Computed values

| Formula | Space group | lab value | Theory | Bulk modulus B0 [GPa] |
|---|---|---|---|---|
| defect chalcopyrite CdGa₂Te₄ | I4̄ | - | PBE+D3 | 28 |
| trigonal TaSi₅C₆ | P3m1 | - | PET-OMAD-S (machine-learned potential) | 209 |
| Ag3Cl2Br | I4/mmm | - | DFT (PBE) | 41 |
| tetragonal HgZnTe₂ | P4̄m2 | - | DFT (PBE) | 38 |
| Zn2HgS2Te | P3m1 | - | DFT (PBEsol) | 58 |
| trigonal TlIn₂P₃ | P3m1 | - | PBE+D3(BJ) | 60 |
| rhombohedral LiGaS₂ | R3m | - | DFT (PBE) | 55 |
| Mn2NiLiSb2 | R3m | - | PET-OMat-S (machine-learned potential) | 69 |
| trigonal Cs₂NaI₃ | P3̄m1 | - | PET-MAD-S 1.6 (machine-learned potential) | 11 |
| Ga2AlN3 | I-4m2 | - | DFT (r2SCAN) | 201 |
| monoclinic CrMoB₈ | C2/m | - | PET-OMat-S (machine-learned potential) | 256 |
| B2 HfRu | - | - | MACE-MPA-0 (machine-learned potential) | 196 |
| hexagonal diamond Si | P63/mmc | Si (Fd-3m): bulk modulus = 99 GPa (experimental reference value) | DFT (PBEsol) | 94 |
| fcc Pd | - | bulk modulus = 189 GPa (isothermal) | PET-MAD-S 1.6 (machine-learned potential) | 174 |
| trigonal B₂NP | P3m1 | - | MACE-MPA-0 (machine-learned potential) | 187 |
| monoclinic As₂Te₃ | C2/m | bulk modulus = 24 GPa (powder, high-pressure X-ray diffraction) | PBE+D4 | 35 |